Simulation summary

With GAM, we obtain for Mg3Zr2TaZn3Sn3 (P-1) an average volume per atom of 19.3 Å³ per atom. With r2SCAN, we obtain for TaTiWMo5 (P42/mmc) an average volume per atom of 15.9 Å³ per atom. Calculations on RhPtCu4 (P4/mmm) with PET-MAD-S 1.6 (machine-learned potential) yield an average volume per atom of 12.6 Å³ per atom. With r2SCAN, we obtain for BaYF5 (Immm) an average volume per atom of 21.6 Å³ per atom. Calculations on Hf2Zr3N4 (P-3m1) with PBEsol yield an average volume per atom of 12.9 Å³ per atom. With r2SCAN, we obtain for CuAg4Au3Al (Cm) an average volume per atom of 16.5 Å³ per atom. Calculations on LaAl2Sn2 (Fmmm) with r2SCAN yield an average volume per atom of 25.3 Å³ per atom. With r2SCAN, we obtain for caesium auride oxide (P63/mmc) an average volume per atom of 38.0 Å³ per atom. When Cs3AuO (P63/mmc) is measured, the volume is 37.49 Å³/atom (diffraction). Calculations on ThPt2Si2 (Fmmm) with MS0 yield an average volume per atom of 17.5 Å³ per atom. With HSE06, we obtain for ordered Ga0.8Al0.2P0.6Sb0.4 (Cm) an average volume per atom of 23.5 Å³ per atom. With r2SCAN, we obtain for DyRh2Si2 (I4/mmm) an average volume per atom of 16.3 Å³ per atom. Calculations on PtAuB2 (F222) with PBEsol yield an average volume per atom of 13.9 Å³ per atom. Calculations on BaSr3N2FBr (P2/m) with PBEsol yield an average volume per atom of 22.2 Å³ per atom. With PBEsol, we obtain for Ba2Fe3CuGa10 (Cm) an average volume per atom of 18.2 Å³ per atom. Calculations on CsRbMgFeH6 (P3m1) with r2SCAN yield an average volume per atom of 15.7 Å³ per atom. Calculations on SrCoAsO6 (P312) with r2SCAN yield an average volume per atom of 12.3 Å³ per atom. With HSE06, we obtain for CaPd2Au4 (I4/mmm) an average volume per atom of 18.7 Å³ per atom. Calculations on Ba2LiAgCu2As4 (P-4m2) with PBEsol yield an average volume per atom of 20.3 Å³ per atom. Calculations on Ca2CoNaN (P4/mmm) with SevenNet-0 (machine-learned potential) yield an average volume per atom of 20.0 Å³ per atom. Calculations on Ag4Au4Al (Cm) with EAM (force field) yield an average volume per atom of 16.8 Å³ per atom. With PET-OMat-S+D3(BJ) (machine-learned potential), we obtain for InSe2 (C2/m) an average volume per atom of 25.7 Å³ per atom. Calculations on Sn2Ge3C (Cm) with r2SCAN yield an average volume per atom of 22.2 Å³ per atom. Calculations on ordered Cs2Rb2Zn0.5Hg0.5Bi2 (C2/m) with r²SCAN+SOC yield an average volume per atom of 54.1 Å³ per atom. With PBEsol, we obtain for Ti4GaC2Se (P-6m2) an average volume per atom of 13.2 Å³ per atom. Calculations on BaMgN4 (C2) with PET-OMat-S (machine-learned potential) yield an average volume per atom of 15.8 Å³ per atom. Calculations on ordered Al0.375Ga0.625As0.875Sb0.125 (Pm) with r2SCAN yield an average volume per atom of 23.6 Å³ per atom. With r2SCAN, we obtain for ordered YSe0.25S1.75 (P1) an average volume per atom of 23.4 Å³ per atom. Calculations on LiAuC2 (P-6m2) with PET-OMat-S (machine-learned potential) yield an average volume per atom of 16.9 Å³ per atom. With PET-MAD-S 1.6+D3(BJ) (machine-learned potential), we obtain for Fr3Y2LuS6 (C2/m) an average volume per atom of 29.2 Å³ per atom. With PET-MAD-S 1.6 (machine-learned potential), we obtain for Au3GaSn (P21/m) (remark: doubtful: it relaxed to a cell whose proportions differ from the given one's by over 8%) an average volume per atom of 20.2 Å³ per atom. Calculations on Cs3Tl2GaO6 (C2/m) with HSE06 yield an average volume per atom of 16.9 Å³ per atom. Calculations on LaY2AlO6 (R3) with PBEsol yield an average volume per atom of 12.6 Å³ per atom.